{"compound": "Sr5Ge2N6", "space_group": "C2/c, monoclinic", "method": "the study of doping limits (r2SCAN, against HSE06's band edges)", "EF − EV at the p-type doping limit [eV]": 0.93}
{"compound": "SnTi3O8", "space_group": "Cmmm, orthorhombic", "method": "DD-r2SCANH with spin-orbit coupling", "calculated band gap [eV]": 3.6}
{"compound": "Al2Cu2Se3S", "space_group": "C2, monoclinic", "system": "chlorine at an interstitial site", "method": "r2SCAN, against HSE06's band edges", "acceptor ionization energy ΔEA from the valence band edge [eV]": 1.17, "depth ΔE of the deepest defect level from the closer of Ec and Ev [eV]": 1.17}
{"compound": "ScKS2", "space_group": "R-3m, rhombohedral", "method": "r2SCAN+rVV10", "cell volume per atom [A^3/atom]": 23, "experiment": "volume 22.76 Å³/atom (292 K, diffraction)"}
{"compound": "AlGaCu2Se4", "space_group": "I-4, tetragonal", "method": "r2SCAN+rVV10", "mass per unit volume [g/cc]": 5.22, "energy above the convex hull of competing phases [meV per atom]": 1, "cohesive energy Ec [eV atom⁻¹]": 3.88}
{"compound": "InLaS3", "space_group": "Pnma, orthorhombic", "method": "r²SCAN", "electronic contribution to the dielectric constant from r2SCAN": 8.01}
{"compound": "MgTh2Ge2 (210) surface", "space_group": "P4/mbm, tetragonal", "method": "r²SCAN", "specific surface energy [J m⁻²]": 1.1}
{"compound": "BiDyTe3 (11-20) surface", "space_group": "R3m, rhombohedral", "method": "r2SCAN+rVV10", "specific surface energy [J m⁻²]": 0.7}
{"compound": "Fe5Ge2", "space_group": "R-3m, rhombohedral", "method": "r²SCAN", "formation energy per atom [eV atom⁻¹]": 0.0}
{"compound": "CO2", "space_group": "Pa-3", "system": "B on C's site", "method": "the study of a defect (r2SCAN+rVV10, along one configuration coordinate)", "remark": "relaxed again to a volume 8% smaller than its try's", "defect luminescence FWHM at room temperature [eV]": 0.43, "Huang–Rhys parameter S of the defect center": 4.2}
{"compound": "Al9Co8Ti13 (10-14) surface", "space_group": "R3m, rhombohedral", "method": "r²SCAN", "specific surface energy [J m⁻²]": 2.3}
{"compound": "Hf3Si2 (221) surface", "space_group": "P4/mbm, tetragonal", "method": "GGA-PBEsol", "specific surface energy [J m⁻²]": 2.3}